Computed values

BN in P-6m2 by HSE06@PBE => theoretical smallest direct gap 5.805 eV; vs lab value: BN (hexagonal (layered), P63/mmc): smallest direct gap = 6.42 eV (film, 300 K, photocurrent excitation spectroscopy)
SnGeSeTe in R3m, (11-20) surface plane, 8.4 Å film by HSE06@PBE => theoretical smallest direct gap 1.354 eV
AlTaO4 in C2/m by HSE06@PBE => theoretical smallest direct gap 6.233 eV
MgCdS2 in P4/mmm, (110) surface plane, 15.9 Å film by HSE06@PBE => theoretical smallest direct gap 2.198 eV
reidite (ZrSiO4) in I4_1/a, (001) surface plane, 10.6 Å film by LDA => theoretical smallest direct gap 4.006 eV
HfSnO4 in I4_1/amd by r2SCAN => theoretical smallest direct gap 3.189 eV
GeBiSbS4 in R3m, 2D sheet, 2 layers by rev-vdW-DF2 => theoretical smallest direct gap 0.576 eV
SnGe2SeTe2 in Cm, (010) surface plane, 4.2 Å film by r2SCAN => theoretical smallest direct gap 0.789 eV
InB2N3 in R-3c by HSE06@PBE => theoretical smallest direct gap 3.295 eV
CaMgF4 in Cmmm, (010) surface, 7.1 Å film by PBE => theoretical smallest direct gap 6.041 eV
BiSbS3 in R3m, sheet, 2 layers by HSE06 => theoretical smallest direct gap 1.072 eV
WSSe in R3m by PBE0@PBE => theoretical smallest direct gap 2.975 eV; vs lab value: WSSe (alloy, P63/mmc): optical gap = 1.77 eV (1 layer, micro-photoluminescence peak)
β-PbO by PBE0@PBE => theoretical smallest direct gap 3.995 eV; vs lab value: PbO (P4/nmm): smallest direct gap = 2.84 eV (300 K, optical absorption)
AlCl3 in C2/m, sheet, 4 layers by PBE+D3(BJ) => theoretical smallest direct gap 5.265 eV
InGa2N3 in Imm2, (010) surface plane, 5.0 Å film by HSE06@PBE => theoretical smallest direct gap 2.092 eV
rock salt MgO, (001) surface plane, 8.4 Å film by vdW-DF-cx => theoretical smallest direct gap 3.792 eV; vs lab value: bulk MgO (Fm-3m): band gap = 7.7 eV (approximate)